Task: estimate the DFT-PBE result for a sheet of WMoO6 (+0.75% biaxial strain in its plane).
Answer: calculated band-gap energy 0.0 eV

Task: estimate the SevenNet-0 (machine-learned potential) result for Sr2BiNbO6 in P4/mmm.
Answer: V/N 16 Å^3/atom

Q: What does RPBE give for Ag5SnPbO6 in P312 (-0.75% uniaxial strain along [11-20])?
A: The DOS near E_F (about ±0.4 eV) is 0.124 states/eV per atom.

Q: What does DFT-PBEsol give for Hg3K2Ge2S8 in No. 5 (+1.5% axial strain in the [100] direction)?
A: The V/N is 26 Å^3/atom.
Experimentally, unstrained Hg3K2Ge2S8 (C2) has a volume of 25.76 Å³/atom (293 K, diffraction).

Task: estimate the DFT-PBEsol result for SnSi2 in Fm-3m.
Answer: DOS near E_F (about ±0.2 eV) 0.587 states/eV per atom, avg. Fermi velocity v_F 10.62 10⁵ m/s and total energy with respect to the P-3m1 structure 503.0 meV atom⁻¹

Task: estimate the RPBE result for MnVP2 in Pmn21.
Answer: DOS near E_F (about ±0.2 eV) 0.738 states/eV per atom

Task: estimate the SevenNet-0 (machine-learned potential) result for niobium arsenide in No. 109 (constrained to the NbP lattice) (remark: without LO-TO splitting).
Answer: highest optical phonon frequency at Γ 282 cm⁻¹
In experiments on NbAs (I41md), the highest zone-centre phonon is 268 cm⁻¹ (at room temperature, by Raman spectroscopy, on a single crystal).

Task: estimate the DFT (LDA) result for MgZn2Te3 in P3m1 (-1.6% biaxial strain in the (11-20) plane).
Answer: calculated band-gap energy 1.2 eV

Task: estimate the DFT-PBEsol result for VTa5C6 in No. 12.
Answer: V/N 11 Å^3/atom

Task: estimate the DFT-r2SCAN result for PbAg2GeO4 in No. 164 (under 4 GPa pressure).
Answer: V/N 15 Å^3/atom

Task: estimate the DFT-PBEsol result for Na8Ti3SnO12 in C2.
Answer: calculated smallest direct gap 2.978 eV

Q: What does DFT-HSE06 give for MoVTaO8 in No. 8 (+2% axial strain in the [001] direction)?
A: The calculated smallest direct gap is 2.779 eV.

Q: What does SCAN give for Si2GeO6 in No. 21?
A: The calculated band-gap energy is 5.2 eV.

Task: estimate the PBE+D3 result for 2H-aluminum nitride (+2.4% biaxial strain parallel to (11-20)) (remark: without LO-TO splitting).
Answer: highest optical phonon frequency at Γ 689 cm⁻¹
Measurements on AlN (F-43m) find a highest zone-centre phonon of 646 cm⁻¹ (film, infrared spectroscopic ellipsometry).

Task: estimate the r2SCAN+D3(BJ) result for Ga4TeSeS2 in No. 156.
Answer: elastic tensor component C13 10.01 GPa, elastic tensor component C33 32.33 GPa, elastic tensor component C44 9.74 GPa and Hill-averaged Poisson ratio 0.236

Q: What does DFT-r2SCAN give for LaInN2 in P4/mmm (at 3 GPa)?
A: The V/N is 16 Å^3/atom.